DFT results

Formula; Space group; System; expt.; Theory; Remark; Result
hexagonal nickel(II) telluride; -; (0001) biaxial strain, ε∥ = -1.5%, ε⊥ = 0; -; DFT (LDA); without LO-TO splitting; top zone-centre optical mode 226 1/cm
copper iron selenide Cu2FeSe3; P-6m2, hexagonal; -; -; DFT-PBE; not the ground state; total magnetic moment per atom 0.53 μB/atom
zirconium tin oxide ZrSnO4; Cmmm, orthorhombic; -; -; MACE-MPA-0 (machine-learned potential); -; bulk modulus B 183 GPa
ScInGa2Al2N6; Cm, monoclinic; biaxially strained by +0.5% in the (100) plane; -; DFT (r2SCAN); -; cell volume per atom 12.3 Å3/atom
scandium indium nitride ScInN2; R-3m, rhombohedral; -; -; DFT-PBE; -; ΔHf -0.77 eV atom⁻¹
tungsten molybdenum selenide WMo3Se8; P-6m2, hexagonal; biaxially strained by +0.5% in the (0001) plane; -; PBE0@PBE; -; theoretical Eg (direct) 2.561 eV
FeSi-type manganese monosilicide; -; -; ordered moment 0.4 μB (for Mn, roughly, in the limit of 0 K); PBE+D2; -; "average DOS within approximately ±0.2 eV of the Fermi level 0.621 states/eV per atom; spin polarization P close to the Fermi level -51.34 %; highest spin magnetic moment among all atomic sites 0.988 μB"
TiVO4; I-4m2; -; -; DFT (LDA); doubtful: it includes the strain energy of another functional's geometry; ΔHf -3.01 eV atom⁻¹